Ca3Zr3Sn2C2 (space group P-4m2), +1% biaxial strain in the (100) plane, other dimensions held / PW91 / density of states within about 0.2 eV of the Fermi energy: 0.529 states/eV per atom
TaNbC2 (space group No. 59), cell parameters taken from TaNbN2 / r2SCAN meta-GGA / density of states within about 0.2 eV of the Fermi energy: 0.300 states/eV per atom
CuO (space group No. 186) / DFT (PBEsol) / density of states within about 0.2 eV of the Fermi energy: 1.113 states/eV per atom / average v_F: 2.292 10⁵ m/s / Voigt–Reuss–Hill shear modulus: 19.81 GPa / polycrystalline Young's modulus (Hill): 56.93 GPa / C11: 156.3 GPa / C12: 129.0 GPa; vs measured: CuO (C2/c): shear modulus 47 GPa (polycrystal, measured elastic data extrapolated to full density), Young's modulus 125 GPa (polycrystal, measured elastic data extrapolated to full density)
HfMoN2 (space group No. 164), under 7.5 GPa pressure / r2SCAN meta-GGA (remark: doubtful) / density of states within about 0.2 eV of the Fermi energy: 0.261 states/eV per atom
WAl3N2 (space group Imm2) / DFT (PBE) / density of states within about 0.2 eV of the Fermi energy: 0.457 states/eV per atom
Na3In (space group No. 139) / DFT (PBEsol) / density of states within about 0.2 eV of the Fermi energy: 0.546 states/eV per atom / average v_F: 5.797 10⁵ m/s
IrCoGeSi (space group No. 4), uniaxial strain ∥ [001]: +2%, transverse dimensions constant / r2SCAN meta-GGA (remark: doubtful: the average over energy may be far from the value at the Fermi level itself, and can even change the other way) / density of states within about 0.2 eV of the Fermi energy: 0.331 states/eV per atom
La2CoTiO6 (space group No. 123) / DFT (PBE) / density of states within about 0.2 eV of the Fermi energy: 0.160 states/eV per atom / spin polarization around the Fermi energy: 6.80 % / highest spin moment of any atom: 0.618 Bohr magnetons; vs measured: La2CoTiO6 (P21/c): ordered moment 2.88 μB (for Co, 1.5 K, neutron powder diffraction)